Calculated properties

crystal & space group & case & theory & remark & highest Γ-point phonon frequency [cm-1] & experiment \\
\hline
cubic Ca$_{2}$AlTaO$_{6}$ & No. 225 & - & DFT (PBEsol) & without LO-TO splitting & 910 & - \\
trigonal RhNi$_{2}$Al$_{3}$ & No. 164 & - & SevenNet-l3i5 (machine-learned potential) & without LO-TO splitting & 316 & - \\
trigonal PtSnTe$_{3}$S & No. 156 & under uniaxial strain of -0.5% in the [11$\bar{2}$0] direction & r2SCAN+D3(BJ) & without LO-TO splitting & 251 & - \\
orthorhombic Cu$_{2}$SiS$_{3}$ & No. 36 & +0.75% (010) biaxial strain & DFT (PBEsol) & without LO-TO splitting & 537 & - \\
cubic TiMnRhGe & No. 216 & -1.6% (001) biaxial strain & DFT-LDA & without LO-TO splitting & 284 & - \\
Bi$_{4}$AlIn$_{3}$ & No. 215 & - & DFT (PBEsol) & without LO-TO splitting & 256 & - \\
Ta2Co3Cu & R-3m & +4.5% shear strain between [0001] and [1-100] & DFT (PBEsol) & without LO-TO splitting & 405 & - \\
orthorhombic La$_{2}$Ag$_{3}$AuSi$_{4}$ & No. 21 & - & HSE06 hybrid DFT & without LO-TO splitting & 434 & - \\
tetragonal Cu$_{2}$InAlSe$_{4}$ & No. 82 & -0.75% (001) biaxial strain & r2SCAN meta-GGA & without LO-TO splitting & 344 & - \\
W2CuPt & P4/mmm & - & DFT (PBEsol) & without LO-TO splitting & 204 & - \\
VW3 & P4/mmm & - & HSE12 & without LO-TO splitting & 311 & - \\
hexagonal SrPtZn & No. 194 & lattice fixed to that of BaPtZn & HSE06 hybrid DFT & without LO-TO splitting & 165 & - \\
monoclinic Ba$_{4}$P$_{2}$IBr & No. 10 & - & PET-MAD-S 1.6 (machine-learned potential) & without LO-TO splitting & 220 & - \\
trigonal Sr$_{3}$NbSn$_{2}$O$_{9}$ & No. 164 & lattice fixed to that of Ba$_{3}$NbSn$_{2}$O$_{9}$ & MACE-MPA-0 (machine-learned potential) & without LO-TO splitting & 525 & - \\
trigonal TaWSe$_{2}$Te$_{2}$ & No. 156 & - & r2SCAN+rVV10 & without LO-TO splitting & 273 & - \\
orthorhombic YGe$_{3}$ & No. 63 & under uniaxial strain of -2% in the [010] direction & r2SCAN meta-GGA & without LO-TO splitting & 267 & - \\
Hf2Si & I4/mcm & - & PET-OMat-S (machine-learned potential) & without LO-TO splitting & 338 & - \\
monoclinic Ga$_{4}$TeSe$_{2}$S & No. 6 & - & MACE-MPA-0+D3(BJ) (machine-learned potential) & without LO-TO splitting & 298 & - \\
MgLa2GeO6 & R-3 & at 10 GPa & DFT (PBEsol) & without LO-TO splitting & 769 & - \\
triclinic CuV$_{2}$O$_{6}$ & No. 2 & - & MACE-MPA-0+D3(BJ) (machine-learned potential) & without LO-TO splitting & 841 & - \\
trigonal HgBe$_{3}$Se$_{3}$Te & No. 156 & - & HSE06 hybrid DFT & without LO-TO splitting & 555 & - \\
tetragonal Cs$_{3}$Ag$_{2}$Cl$_{2}$Br$_{3}$ & No. 139 & uniaxially strained by +2% along [110], zero transverse strain & DFT (PBEsol) & without LO-TO splitting & 192 & - \\
tetragonal AgLiHgSiS$_{4}$ & No. 82 & lattice fixed to that of AgLiHgSiSe$_{4}$ & Hartree-Fock+SOC & without LO-TO splitting & 488 & - \\
Ge5SSeTe3 & Cm & - & HSE06 hybrid DFT & without LO-TO splitting & 253 & - \\
rhombohedral GaSb$_{3}$Se$_{4}$Te$_{2}$ & No. 160 & +1.6% (0001) biaxial strain & rVV10 & without LO-TO splitting & 178 & - \\
trigonal Al$_{4}$As$_{3}$Sb & No. 156 & lattice fixed to that of Ga$_{4}$As$_{3}$Sb & r2SCAN meta-GGA & without LO-TO splitting & 384 & - \\
defect chalcopyrite MnGa$_{2}$Se$_{4}$ & - & -1.2% (001) biaxial strain & B3LYP & without LO-TO splitting & 237 & unstrained MnGa2Se4 (I-4): highest zone-centre phonon = 255.3 cm⁻¹ (single crystal, 295 K, polarised Raman) \\
BSi2As & I-42d & +0.75% biaxial strain in the (001) plane & DFT (PBEsol) & without LO-TO splitting & 736 & - \\
Mg2Sc2Cu & I4/mmm & -0.5% uniaxial strain along [100] & DFT (PBEsol) & without LO-TO splitting & 258 & - \\
hexagonal KBrF$_{2}$ & No. 194 & - & DFT (PBEsol) & without LO-TO splitting & 511 & - \\
tetragonal LiAg$_{2}$SbS$_{4}$ & No. 82 & uniaxially strained by +1% along [110], zero transverse strain & r2SCAN meta-GGA & without LO-TO splitting & 356 & - \\
TiSiO4 & I-4 & - & SevenNet-l3i5 (machine-learned potential) & without LO-TO splitting & 1032 & - \\